First-principles data

[r²SCAN+U] triclinic Ba₃CdFe₄(SO₄)₈ in P1: shear modulus = 22 GPa, Young's modulus = 55 GPa
[r²SCAN] cubic Cu₂₄Al₇Pb in Fm3̄m: bulk modulus = 144 GPa
[r²SCAN+rVV10] orthorhombic dicobalt triselenide in Pbcn: volume = 15.8 Å³/atom
[HSE] monoclinic germanium monoarsenide in C2/c: calculated least direct gap = 1.85 eV; vs experiment: GeAs (monoclinic layered, C2/m): band gap = 0.8 eV (single crystal, 77 K, scanning tunnelling spectroscopy)
[r²SCAN] Ni5CuGe2 in I4/mmm, (213) surface, no spin: surface energy = 1.90 J/m2
[r²SCAN] orthorhombic TlBa₄In₃O₁₀(0 1 0) in Pma2: surface energy = 0.96 J/m2
[r²SCAN+rVV10] triclinic (CO₂)₅(BCl₃) in P1: hole self-trapping energy = 0.51 eV, depth of the self-trapped hole's level = 2.32 eV
[r²SCAN] triclinic Mn₄Rh₆O₁₉ in P1̄: density = 6.56 g/cm³, energy above competing phases = 35 meV/atom, cohesive energy = 4.78 eV/atom, states at Fermi level = 0.19 per eV per atom